Computed values

ScInS2 (No. 194); hybrid DFT (HSE06); mean atomic volume 23 Å3/atom
Pt2Ni5 (100) (No. 12), thickness t = 11.9 Å; DFT-PBEsol; average DOS within approximately ±0.2 eV of the Fermi level 1.509 states/eV per atom; spin polarization ratio near the Fermi energy -72.88 %; highest spin magnetic moment among all atomic sites 0.831 μB
In4Sn4Bi3Sb (P-43m); PET-OMat-S (machine-learned potential); formation enthalpy 0.1 eV atom⁻¹
SrSiSO2 (No. 123); DFT (r2SCAN) (remark: doubtful: the cell and its end members may not have kept one structure); mixing enthalpy with respect to Pm-3m SrSiO3 and Pm-3m SrSiS3 372.1 meV/atom
AgHg2GaS2Se2 (Cm); PBEsol+D3 (remark: doubtful: it includes the strain energy of another functional's geometry); formation enthalpy -0.3 eV atom⁻¹
V5GaGe2 (No. 15), neutral Ge_V (6-fold site), 32 atoms per supercell, pure elements as reference; DFT (r2SCAN); formation energy 1.9 eV
VMnAl2 (110) (No. 216), thickness t = 8.3 Å; DFT (r2SCAN) (remark: doubtful); work function Φ 4.4 eV
Y3PdZn3Si2 (10-10) (No. 189), thickness t = 5.9 Å; hybrid DFT (HSE06) (remark: doubtful: it includes the strain energy of another functional's geometry); surface energy per unit area 1.5 J/m²
Sc6Al2O (No. 225); DFT (r2SCAN); mean atomic volume 19 Å3/atom
Pd5HgSe (No. 123); optB88-vdW; average DOS within approximately ±0.4 eV of the Fermi level 0.392 states/eV per atom
Y2Te3 (010) (No. 70), thickness t = 12.1 Å; r2SCAN+SOC (remark: doubtful: it includes the strain energy of another functional's geometry); surface energy per unit area 0.4 J/m²
In (10-10) (No. 176), thickness t = 10.1 Å; DFT-PBEsol; calculated E_gap 0.0 eV; vs expt.: bulk In (I4/mmm): band gap = 0 eV (a metal, no gap)